DFT results

ordered Sn0.125Ge0.125Si0.75 (Cm), Cm chemical order, 67% hetero-pairs | GFN1-xTB (tight binding) | V/N 23.3 A^3/atom
B2 YZn (Pm-3m) | DFT (PBE) | C44 41.82 GPa | ν_VRH 0.271 | longitudinal acoustic velocity (polycrystalline average) 4.292 km/s | aggregate shear-wave velocity V_S 2.407 km/s | Debye temperature from elastic constants 280.2 K [experiment: C44 47.3 GPa (single crystal, single-crystal measurement), Debye temperature 307 K (from the elastic constants, on a single crystal)]
AlBiO3 (R-3c) | HSE06@PBE | computed energy band gap 3.62 eV
Fe5Ni (R-3m), +0.8% biaxial strain in the (11-20) plane | MACE-MPA-0 (machine-learned potential) | V/N 13.7 A^3/atom
LuScO3 (I4/mcm) | DFT (PBEsol) | V/N 12.8 A^3/atom
PdIn (Pm-3m), -1% uniaxial strain along [001] | DFT (PBEsol) | computed energy band gap 0.00 eV [experiment: unstrained PdIn (B2, Pm-3m): band gap 0 eV (a metal, no gap)]
YGa5N6 (Cm) | revPBE (remark: doubtful: it includes the strain energy of another functional's geometry) | heat of formation -0.41 eV/atom
Ba2ZrTaO6 (P4/mmm) | DFT (PBEsol) | heat of formation -3.40 eV/atom
ScIn2GaO6 (R3), +1.2% biaxial strain in the (0001) plane | DFT (PBEsol) | computed energy band gap 2.06 eV
AlInAsSb (R3m) | DFT-LDA | V/N 27.9 A^3/atom
WHfO5 (Pm) | DFT (PBEsol) | lattice parameter along the a axis 3.878 angstrom | lattice constant b 3.792 angstrom | unit-cell parameter c 6.546 angstrom | mass density 7.717 g/cm3 | average nearest-neighbor distance 1.894 angstrom | β (conventional cell) 98.63 deg
BaNa2NCl (P4/mmm) | DFT (PBEsol) | lowest zone-centre optic mode frequency (negative when imaginary) 26.70 cm-1
MnPtPdNi (Pmmm) | PET-OMat-S (machine-learned potential) | lowest zone-centre optic mode frequency (negative when imaginary) 119.7 cm-1
SnAl2SrO6 (I-42m) | SevenNet-l3i5 (machine-learned potential) | lowest zone-centre optic mode frequency (negative when imaginary) -205.7 cm-1
BeCu2Ni (P4/mmm) | DFT (PBE) | heat of formation -0.09 eV/atom
ordered CdSe0.5Te0.5 (P-4m2) | DFT (PBEsol) | V/N 31.1 A^3/atom